First-principles data

| Crystal | Symmetry | System | Functional | Remark | Result | expt. |
|---|---|---|---|---|---|---|
| titanium orthosilicate (TiSiO4) | P2 | point defect V_O^× (site 6 of 6), 36-atom simulation cell | RPBE | - | theoretical largest gap near EF 2.361 eV; theoretical highest occupied to lowest unoccupied eigenvalue gap 2.361 eV | - |
| hafnium nitride bromide (HfNBr) | Pmmn | point defect V_Br^×, 24-atom simulation cell | PBE+D3(BJ) | - | theoretical largest gap near EF 1.613 eV; theoretical highest occupied to lowest unoccupied eigenvalue gap 0.095 eV | - |
| NaS2 | I-42d | Se substituting for S (4-fold site), 1 in 16 | HSE06@PBE | - | theoretical largest gap near EF 2.938 eV; theoretical highest occupied to lowest unoccupied eigenvalue gap 2.938 eV | - |
| GeSi11 | Cm | point defect Ge_Si^× (site 7 of 11), 36-atom simulation cell | GFN1-xTB (tight binding) | - | theoretical largest gap near EF 0.494 eV; theoretical highest occupied to lowest unoccupied eigenvalue gap 0.494 eV | - |
| Zn2MgTe3 | P-4m2 | - | LDA | - | theoretical largest gap near EF 1.528 eV; theoretical highest occupied to lowest unoccupied eigenvalue gap 1.528 eV | - |
| ordered W0.25Mo0.75Te2 | Pmm2 | - | HSE06@PBE | - | theoretical largest gap near EF 1.142 eV; theoretical highest occupied to lowest unoccupied eigenvalue gap 1.142 eV | - |
| ZnMnS2 | P3m1 | point defect Sn_Mn, 1 out of 9 | PBEsol0 | not the ground state | theoretical largest gap near EF 2.849 eV; theoretical highest occupied to lowest unoccupied eigenvalue gap 2.849 eV; total magnetic moment per cell 40 Bohr magnetons; largest atomic spin magnetic moment 4.478 Bohr magnetons | - |
| Al2GaSb3 | Cm | point defect Si_Sb (next to 2 Al and 2 Ga), 1 out of 15 | PBE | doubtful | theoretical largest gap near EF 0.808 eV | - |
| CuPt-ordered In0.5Al0.5P | R3m | point defect Si_Al, 1 out of 7 | PBE+D3(BJ) | - | theoretical largest gap near EF 1.208 eV; theoretical highest occupied to lowest unoccupied eigenvalue gap 0.000 eV | In0.5Al0.5P (alloy, F-43m): smallest direct gap 2.61 eV (film, 6e+17 carriers per cm³, p-type cladding layer in laser structure, photoreflectance) |
| ordered AlP0.6As0.4 | R3m | point defect P_As^× (site 2 of 2), 30-atom simulation cell | HSE06@PBE | - | theoretical largest gap near EF 2.057 eV; theoretical highest occupied to lowest unoccupied eigenvalue gap 2.057 eV | - |
| BiSbSeTe2 | - | two-dimensional crystal | HSE06 | - | theoretical largest gap near EF 1.113 eV; theoretical highest occupied to lowest unoccupied eigenvalue gap 1.113 eV | - |
| β-trisilicon tetranitride | - | point defect O_N (site 1 of 2), 1 out of 16 | PBE | - | theoretical largest gap near EF 3.470 eV; theoretical highest occupied to lowest unoccupied eigenvalue gap 0.000 eV | undoped Si3N4 (amorphous): band gap 5.0 eV (stoichiometric) |
| Zn2HgCdS4 | P3m1 | point defect Cd_Zn^× (site 1 of 2), biaxial ε∥ = +2.4% on (0001), 32 atoms/cell | HSE06@PBE | - | theoretical largest gap near EF 1.758 eV; theoretical highest occupied to lowest unoccupied eigenvalue gap 1.758 eV | - |
| aluminium arsenide (AlAs) | - | - | PBE0 | - | theoretical largest gap near EF 3.216 eV; theoretical highest occupied to lowest unoccupied eigenvalue gap 3.216 eV | band gap 2.2 eV (0 K) |
| GeSi6 | Cm | - | LDA | - | theoretical largest gap near EF 0.416 eV; theoretical highest occupied to lowest unoccupied eigenvalue gap 0.416 eV | - |
| ordered Sn1.5Ge1.5N4 | P-6 | point defect C_N (next to 1 Ge and 2 Sn), 1 out of 16 | HSE06@PBE | - | theoretical largest gap near EF 1.747 eV; theoretical highest occupied to lowest unoccupied eigenvalue gap 1.747 eV; total magnetic moment per cell 1 Bohr magnetons; largest atomic spin magnetic moment 0.241 Bohr magnetons | - |
| SnPb5S4Se2 | P-1 | - | HSE06@PBE | - | theoretical largest gap near EF 0.641 eV; theoretical highest occupied to lowest unoccupied eigenvalue gap 0.641 eV | - |
| Ga4SrBaTe8 | C2 | - | HSE06@PBE | - | theoretical largest gap near EF 0.702 eV; theoretical highest occupied to lowest unoccupied eigenvalue gap 0.702 eV | - |
| ordered Al0.75Ga0.25N | Pm-3m | point defect V_Al^×, 32-atom simulation cell | PBE0 | doubtful: the moment doesn't fit the electron count, so bands are partly filled on this k-mesh | theoretical largest gap near EF 2.919 eV; theoretical highest occupied to lowest unoccupied eigenvalue gap 0.000 eV; total magnetic moment per cell 1.247 Bohr magnetons; largest atomic spin magnetic moment 0.099 Bohr magnetons | Al0.75Ga0.25N (alloy, wurtzite, P63mc): band gap 5.25 eV (film, 300 K, deep-UV photoluminescence) |
| dicopper oxide (Cu2O) | Pn-3m | - | HSE06 | - | theoretical largest gap near EF 2.082 eV; theoretical highest occupied to lowest unoccupied eigenvalue gap 2.082 eV | band gap 2.2 eV (cuprite) |
| C54 Al2Ru | - | point defect Si_Al, 25% Si-doped | LDA | - | theoretical largest gap near EF 0.479 eV; theoretical highest occupied to lowest unoccupied eigenvalue gap 0.000 eV | undoped Al2Ru (Fddd): band gap 0.3 eV (polycrystal, 95% dense, Arrhenius fit of resistivity above 500 K) |
| ordered CdS0.6Se0.4 | I-4m2 | - | mBJ | - | theoretical largest gap near EF 2.190 eV; theoretical highest occupied to lowest unoccupied eigenvalue gap 2.190 eV | - |
| NaLiNb2O6 | R3 | neutral Li interstitial, 40-atom cell | PBEsol | - | theoretical largest gap near EF 2.614 eV; theoretical highest occupied to lowest unoccupied eigenvalue gap 0.000 eV | - |
| SnSi5C6 | P3m1 | point defect V_Si^× (site 5 of 5), 36-atom simulation cell | AM05 | doubtful: the moment doesn't fit the electron count, so bands are partly filled on this k-mesh | theoretical largest gap near EF 0.682 eV; theoretical highest occupied to lowest unoccupied eigenvalue gap 0.000 eV | - |
| 2H-CuInO2 | P63/mmc | Co substituting for In, 1 in 8 | PBE0 | - | theoretical largest gap near EF 2.659 eV; theoretical highest occupied to lowest unoccupied eigenvalue gap 2.659 eV | - |
| ordered In0.5Al0.5N | P3m1 | - | PBEsol | - | theoretical largest gap near EF 0.928 eV; theoretical highest occupied to lowest unoccupied eigenvalue gap 0.928 eV | In0.5Al0.5N (alloy, wurtzite, P63mc): optical gap 2.56 eV (film, sputtered on sapphire, degenerate n-type 10^20-10^21 cm-3, Burstein-Moss shifted) |
| alpha-quartz germanium oxide | P3_221 | point defect V_O^×, 27-atom simulation cell | HSE06@PBE | - | theoretical largest gap near EF 4.953 eV; theoretical highest occupied to lowest unoccupied eigenvalue gap 4.953 eV | undoped GeO2 (hexagonal, quartz type, P3121): band gap 6.6 eV |
| Mo3S4Se2 | - | neutral S vacancy (site 2 of 4) in a sheet, 27-atom cell | HSE06@PBE | - | theoretical largest gap near EF 1.600 eV; theoretical highest occupied to lowest unoccupied eigenvalue gap 1.600 eV | - |
| In2GeSiO7 | Cm | point defect In_i^×, 33-atom simulation cell | LDA | - | theoretical largest gap near EF 1.220 eV; theoretical highest occupied to lowest unoccupied eigenvalue gap 0.000 eV | - |
| VBi2AsO8 | C2 | point defect H_i^×, 24-atom simulation cell | HSE06 | doubtful | theoretical largest gap near EF 2.604 eV | - |
| SbSBr | Pnma | - | PBE0 | - | theoretical largest gap near EF 3.014 eV; theoretical highest occupied to lowest unoccupied eigenvalue gap 3.014 eV | band gap 2.2 eV (single crystal, photoconductivity spectrum) |
| CoScLiH5 | P4/nmm | point defect V_H^× (3-fold site), 32-atom simulation cell | revPBE | doubtful: the moment doesn't fit the electron count, so bands are partly filled on this k-mesh | theoretical largest gap near EF 0.273 eV; theoretical highest occupied to lowest unoccupied eigenvalue gap 0.000 eV | - |